DFT results

Within PBEsol, rhombohedral AlGaCO in R3m (1 + 1 superlattice) is found to have a mean atomic volume of 11.9 Å³/atom. Within r2SCAN+D3(BJ), CsAuO in Cmcm is found to have a mean atomic volume of 29.8 Å³/atom. In experiments on CsAuO (I4/mmm), the volume is 26.54 Å³/atom (diffraction). Within PBEsol, monoclinic CdMg$_{3}$Se$_{4}$ in Cm is found to have a mean atomic volume of 26.7 Å³/atom. Within PBE, tetragonal HfScN$_{2}$ in P4/mmm (3 + 3 superlattice) is found to have a mean atomic volume of 11.6 Å³/atom.